DFT results

crystal  symmetry  case  theory  remark  result  measured
artroeite (H₂PbAlO₂F₃)  -  biaxially strained by -2.4% in the (001) plane  CHGNet 0.3.0 (machine-learned potential)  -  energy relative to the unstrained structure 3.597 meV/atom; direction-averaged in-plane stress σ_ip (positive for tension) -2.272 GPa  -
rhombohedral TaWC₂  #166  -  SCAN  doubtful: it includes the strain energy of another functional's geometry  formation energy from the elements -0.12 eV/atom  -
tetragonal GeInSbS₄  #119  -  PET-OMat-S (machine-learned potential)  -  atomic volume 22.7 Å³ per atom  -
anti-K2NiF4-type Ca₄Sb₂O  -  -  DFT (PBE)  -  ρ 3.836 g/cm³; mean nearest-neighbour (NN) spacing 2.697 Å; cell parameter a 4.710 Å; length of lattice vector c 16.38 Å; avg. 1NN shell distance (Ca site) 2.473 Å  a = 4.677 Å
AlGaN2  P3m1  -1% biaxial strain in the (11-20) plane  r2SCAN meta-GGA  -  atomic volume 10.7 Å³ per atom  -
pyrochlore Ho₂Mn₂O₇  -  -  PBE+U  -  cell parameter a 9.996 Å  a = 9.907 Å (295 K, neutron powder diffraction)
Pb2HfTiO6  Fm-3m  -1.2% uniaxial strain along [110]  r2SCAN meta-GGA  -  calculated direct gap E_g,dir 2.943 eV  -
monoclinic Ga₄Al₃N₄As₃  #8  -  PBE+D4  -  formation energy from the elements -0.50 eV/atom  -
orthorhombic SiGe  #40  -0.8% strain applied along the [100] axis  Tersoff (force field)  without LO-TO splitting  ω_max(Γ) 503 cm-1  Si0.5Ge0.5 (diamond-type random alloy, Fd-3m): highest zone-centre phonon = 490 cm⁻¹ (film, 300 K, Raman scattering)
rhombohedral SnTiC₂  #166  at a pressure of 1.5 GPa  SevenNet-l3i5 (machine-learned potential)  -  atomic volume 11.7 Å³ per atom  -
WMoO6  Amm2  at 6 GPa  vdW-DF2  -  atomic volume 14.3 Å³ per atom  -
LiAlS2  P3m1  +1.5% biaxial strain in the (0001) plane  WC  -  atomic volume 20.0 Å³ per atom  -
boron nitride  -  two-dimensional crystal  DFT (PBEsol)  -  mean 2D Young's modulus 276.5 N/m  -
hexagonal MoSSe  #187  +2% strain applied along the [11-20] axis  rev-vdW-DF2  -  ⟨ε_⊥⟩ -0.399 %  -
tetragonal Ti₂Pt₂GeSi  #115  -  PW91  -  Θ_D (elastic) 333.8 K  -
trigonal In₃P₂As  #156  -  GFN1-xTB (tight binding)  -  atomic volume 27.0 Å³ per atom  -
tetragonal Cd₂MgN₂  #139  -  MACE-MPA-0 (machine-learned potential)  -  G_Hill 22.60 GPa; VRH-averaged elastic modulus E 62.85 GPa; C11 158.1 GPa; C12 76.68 GPa; C13 55.71 GPa; C33 167.7 GPa  -
HfSi5N8  Pm  -  HSE06 hybrid DFT  -  calculated band gap E_g 4.28 eV  -
SnGeSi2O8  P2/m  -  SCAN  doubtful: it includes the strain energy of another functional's geometry  formation energy from the elements -2.31 eV/atom  -
hexagonal aluminum monosulfide  #186  same cell size and shape as GaS  PBE+D3(BJ)  -  m_e* 0.53 m_0  -
Fe3Ni4  C2/m  -3% biaxial strain in the (100) plane  WC  -  density of states within about 0.2 eV of the Fermi energy 0.947 states/eV per atom; spin polarization near E_F -65.65 %; highest spin moment of any atom 2.674 Bohr magnetons  -
tetragonal Hf₂Si₂PBr  #99  same cell size and shape as Hf₂Si₂PCl  HSE06+D3(BJ)-ATM  -  calculated band gap E_g 0.00 eV  -
cubic FeCoPt₂  #225  -  EAM (force field)  not the ground state  polycrystalline longitudinal sound velocity 4.305 km s⁻¹; polycrystalline transverse sound velocity 1.810 km s⁻¹; Θ_D (elastic) 263.6 K  -
LaBi2  Cmmm  -  DFT (PBE)  -  density of states within about 0.2 eV of the Fermi energy 0.528 states/eV per atom  -
rhombohedral Mn₂NiAuBi₂  #160  -  DFT (PBE)  -  density of states within about 0.2 eV of the Fermi energy 0.245 states/eV per atom; spin polarization near E_F 46.10 %; highest spin moment of any atom 4.092 Bohr magnetons  -
orthorhombic Ti₃VSi₄  #47  +1.2% strain applied along the [100] axis  PW91  -  density of states within about 0.2 eV of the Fermi energy 0.650 states/eV per atom  -
orthorhombic LaHfNO₂  #51  -  RPBE  -  m_e* 0.59 m_0  -
orthorhombic InGaAlP₃  #44  -  GFN1-xTB (tight binding)  without LO-TO splitting  ω_max(Γ) 380 cm-1  -
rutile tin dioxide  #136  -  DFT (PBE)  -  calculated band gap E_g 0.96 eV  band gap = 3.7 eV (rutile)
tetragonal Ba₄ScSbTa₂O₁₂  #123  uniaxial strain ∥ [110]: +2%, transverse dimensions constant  DFT (PBEsol)  -  density of states within about 0.4 eV of the Fermi energy 0.122 states/eV per atom; longitudinal stress in uniaxial tension (+) or compression (−) 5.519 GPa  -
Ru3Co2NiCu2  C222  -  SCAN  doubtful: it includes the strain energy of another functional's geometry  formation energy from the elements 0.21 eV/atom  -
tetragonal Ba₈Sb₄OH₂  #139  biaxially strained by +1.2% in the (001) plane  DFT (PBEsol)  -  cell parameter a 5.238 Å; length of lattice vector c 37.27 Å; ρ 5.208 g/cm³; mean nearest-neighbour (NN) spacing 2.915 Å; shortest center-to-vertex distance in the Sb coordination polyhedron 3.384 Å; distance from Sb to its farthest first-shell neighbor 4.139 Å  unstrained Ba8Sb4OH2 (I4/mmm): a = 5.153, c = 37.917 Å (X-ray diffraction)